First-principles data

AlAs5Ga6N2 in Cm, constrained to the Ga6AlN2P5 lattice | HSE06 | theoretical smallest direct gap: 1.274 eV
PbMg2O3 (lead magnesium oxide) in Immm | GGA-PBEsol | theoretical smallest direct gap: 1.761 eV
Ag2Se3Si in P21/c | r²SCAN | theoretical smallest direct gap: 1.213 eV
CuTlS2 (copper thallium sulfide) in P-4m2 | B3LYP | theoretical smallest direct gap: 0.373 eV
ordered Zn0.5Cd0.5Te in P-4m2, +3% uniaxial strain parallel to [110] | RS-DDH | theoretical smallest direct gap: 1.479 eV
tetragonal calcium titanate perovskite, -0.75% uniaxial strain parallel to [110] | evGW0@r2SCAN | theoretical smallest direct gap: 4.479 eV; vs experiment: unstrained CaTiO3 (orthorhombic perovskite, Pnma): smallest direct gap 3.5 eV (Gamma-Gamma, approximate)
AgGaP2Se6 in P-31c | mBJ | theoretical smallest direct gap: 1.421 eV; vs experiment: AgGaP2Se6 (α, orthorhombic, Pbca): band gap 2.6 eV
Cd2HgC3N6 in C2/m | DD-r2SCANH | theoretical smallest direct gap: 3.198 eV
InO (indium monoxide) in Immm | HSE06 | theoretical smallest direct gap: 1.609 eV | G_Hill: 28.79 GPa | E_Hill: 78.75 GPa | isotropic Poisson ratio (VRH): 0.367 | longitudinal acoustic velocity (polycrystalline average): 4.800 km/s | v_t (polycrystal): 2.197 km/s
rhombohedral CdO4U, (0001) in-plane biaxial strain of +1.5% | DD-RSH-CAM | theoretical smallest direct gap: 4.747 eV
Na2AgF3 (sodium silver fluoride) in P-3m1 | HSE06 | theoretical smallest direct gap: 3.960 eV
TlNO2 (thallium nitrite) in P3121 | RS-DDH | theoretical smallest direct gap: 3.856 eV
Rb2AgTlF6 (rubidium silver thallium fluoride) in C2/m, +1% uniaxial strain parallel to [100] | HSE06 | theoretical smallest direct gap: 2.671 eV | strain energy per atom: 0.106 meV atom⁻¹ | uniaxial tensile stress (negative in compression): 0.290 GPa
In3Ga2P4As in I-4m2, at 3 GPa | B1WC | theoretical smallest direct gap: 1.613 eV
PbTiP2O8 in C2/m | HSE06 | theoretical smallest direct gap: 4.285 eV
ordered Mg0.5Cd0.5Cl in R-3m | rVV10 | theoretical smallest direct gap: 0.942 eV
TiSnPtS6 in R3, -1% biaxial strain in the (0001) plane | HSE06+D3 | theoretical smallest direct gap: 1.930 eV | direction-averaged hole mass m_h (harmonic mean): 0.566 mₑ | strain energy per atom: 2.234 meV atom⁻¹ | mean in-plane normal stress in the tension-positive convention: -1.544 GPa
BGaIn2NP3 in P1, (010) in-plane biaxial strain of -2% | GGA-PBEsol | theoretical smallest direct gap: 0.217 eV
Zn2In2As2SeS in Pm, +2.25% shear strain between [100] and [010] | HSE06 | theoretical smallest direct gap: 0.942 eV | median optical transition energy E_med: 5.195 eV
matlockite-type BaBrF | LDA+SOC | theoretical smallest direct gap: 4.381 eV; vs experiment: band gap 8.3 eV (excitation spectrum threshold)
double perovskite Ba2O6SbY | evGW0@r2SCAN | theoretical smallest direct gap: 6.367 eV | median optical transition energy E_med: 11.53 eV
ordered Al0.75Ga0.25O in C2, (001) in-plane biaxial strain of +1% | HSE06 | theoretical smallest direct gap: 3.756 eV | median optical transition energy E_med: 8.370 eV | strain energy per atom: 2.319 meV atom⁻¹ | mean in-plane normal stress in the tension-positive convention: 3.047 GPa
CdTa2O6 (cadmium metatantalate) in C2/m | DD-r2SCANH | theoretical smallest direct gap: 6.315 eV
BrF2Na in R-3m, (0001) in-plane biaxial strain of -3.6%, no out-of-plane cell relaxation | HSE06 | theoretical smallest direct gap: 3.055 eV | median optical transition energy E_med: 11.09 eV | strain energy per atom: 10.08 meV atom⁻¹ | mean in-plane normal stress in the tension-positive convention: -2.346 GPa
ordered Hf0.5Zr0.5SSe in P2/m | HSE06+D3(BJ) | theoretical smallest direct gap: 1.393 eV
Li2HfSSe2 in C2/m | HSE06 | theoretical smallest direct gap: 1.637 eV | median optical transition energy E_med: 5.911 eV
O6PbSrTe in P312 | PBE0 | theoretical smallest direct gap: 4.275 eV
W3MoS7Se, sheet | GGA-PBEsol | theoretical smallest direct gap: 1.784 eV
Br2Cl4CsPtRb in I-4m2 | HSE06 | theoretical smallest direct gap: 3.014 eV
Ag2HgSeSiTe3 in Cm | B3PW91 | theoretical smallest direct gap: 1.180 eV
MgS (magnesium sulfide) in Cmcm | rev-vdW-DF2 | theoretical smallest direct gap: 3.104 eV
In2Ga3Al2P7 (indium gallium aluminum phosphide) in R3m | TM | theoretical smallest direct gap: 1.309 eV